Compound	System	measured	Functional	Density of states within about 0.4 eV of the Fermi energy [states/eV per atom]	Maximum local spin moment [Bohr magnetons]	Maximum magnitude of the site-projected orbital moment [Bohr magnetons]
AlB2-type manganese diboride	[1-100] axis strained uniaxially by -0.75%	unstrained MnB2 (P6/mmm): ordered moment 2.6 μB (for Mn, by neutron diffraction)	r2SCAN+SOC	0.145	3.023	0.005